DFT results

ScZnSn intermetallic (Cmcm) by HSE06 → volume per atom 20.0 A^3/atom
TaTiW6 intermetallic (P4/mmm) by r2SCAN → volume per atom 16.0 A^3/atom
titanium niobium boride (TiNbB4) (Pmmm), (1,1) superlattice by PBEsol → volume per atom 8.7 A^3/atom
hafnium titanium zirconium nitride (Hf2TiZrN4) (P2/m) by TM → volume per atom 11.2 A^3/atom
Pd5Mg intermetallic (P-62m) by r2SCAN → volume per atom 15.1 A^3/atom
B1 lead selenide by SCAN → volume per atom 29.1 A^3/atom [lab value: volume 28.67 Å³/atom (298 K, diffraction)]
magnesium tin selenide (MgSn4Se5) (R-3m), under biaxial strain of -0.5% in the (0001) plane by PET-OMat-S (machine-learned potential) → volume per atom 26.4 A^3/atom
Ag2GeHgSe2Te2 (Fmm2) by SG4 → volume per atom 28.5 A^3/atom